formula	space group	measured	theory	remark	result
TlTaN2	R-3m	-	r2SCAN+rVV10	-	energy of formation -0.65 eV per atom
Tm2S3	P-1, triclinic	Tm2S3 (cubic): band gap 2.43 eV	HSE06	4f levels left out	calculated band gap 3.03 eV
RbHgI3	P-1	-	r2SCAN	-	volume 59.8 Å³ per atom
KRhSn	P213, cubic	-	r2SCAN	-	energy of formation -0.09 eV per atom
ordered Mg0.5Cd0.5S	I-42d, tetragonal	-	r2SCANh	-	calculated least direct gap 3.31 eV; density 3.49 g/cm³; energy above competing phases 16 meV/atom
Mo3SeS3	R-3	-	r2SCAN	-	volume 19.5 Å³ per atom
MgH2	I41/amd	MgH2 (rutile, P42/mnm): formation enthalpy -75.3 kJ/mol	r2SCAN	-	energy of formation -0.23 eV per atom
TiMnRh2	P4/mmm, tetragonal	-	r2SCAN	the magnetic order is undecided	largest atomic moment 4.07 μB; magnetisation 0.00 T; size of the spin polarisation at Fermi level 0.0 %; lead of parallel spins over the best other order -3 meV per magnetic atom
Ti6ZnSn	P-6m2	-	r2SCAN	-	largest atomic moment 0.39 μB; magnetisation 0.01 T; size of the spin polarisation at Fermi level 4 %
RbLiSe	P4/nmm	-	r2SCAN	-	net moment 0.00 μB per atom
MnCN2	P63/mmc, hexagonal	-	r2SCAN	-	energy of formation -0.31 eV per atom
YPtSi	Pnma, orthorhombic	-	PBEsol	-	energy of formation -1.26 eV per atom
Fe3NiAs4	P21/m, monoclinic	-	r2SCAN	-	largest atomic moment 2.17 μB; magnetisation 0.00 T; size of the spin polarisation at Fermi level 0.0 %; lead of parallel spins over the best other order -130 meV per magnetic atom
NaTiMoO4	P2/m	-	r2SCAN+U	-	net moment 0.00 μB per atom
CsCl	F-43m, cubic	CsCl (Pm-3m): volume 34.84 Å³/atom (diffraction)	PBE	-	volume 59.8 Å³ per atom
CuCdCl4·4H2O	P-1, triclinic	volume 12.84 Å³/atom (299 K, diffraction)	r2SCAN+rVV10	-	volume 12.3 Å³ per atom
Rb2CuBeCl6	Pc	-	r2SCAN+rVV10	-	net moment 0.00 μB per atom
Eu2OI2	Ibam, orthorhombic	-	r2SCAN	the magnetic order is undecided	largest atomic moment 6.68 μB; magnetisation 1.06 T; size of the spin polarisation at Fermi level 100 %; lead of parallel spins over the best other order 2 meV per magnetic atom
NaLa2CoO6	P21/c, monoclinic	-	PBE	-	density 5.92 g/cm³; cohesive energy 5.57 eV/atom; states at Fermi level 0.72 per eV per atom
Sr2BiScO6	Fm-3m, cubic	-	r2SCANh	-	calculated band gap 3.76 eV
LuOs2Be4	P42/mnm, tetragonal	-	r2SCAN	-	energy of formation -0.02 eV per atom
Fe8N7	R-3m, rhombohedral	-	r2SCAN	-	volume 10.9 Å³ per atom
Ra2CdAs2	Pnma, orthorhombic	-	HSE06	-	calculated band gap 0.66 eV
Ba4Mo9S22	Cm, monoclinic	-	r2SCAN+rVV10	-	volume 21.3 Å³ per atom